## spinel mercury chromium sulfide
PBE+U results
remark: without LO-TO splitting
highest zone-center phonon frequency: 353 cm-1

## wurtzite InN (P63mc)
BEEF-vdW results
volume: 16.3 Å³/atom
lab value: volume 15.39 Å³/atom (diffraction)

## Heusler Fe2VSn
HSE06+D3 results
spin moment of Fe: 2.63 μB
spin moment of V: 0.00 μB

## B2 RhGa (Pm-3m, #221)
HSE06+D3 results
lattice constant a: 2.959 Å
lab value: a = 3.01 Å (CsCl type)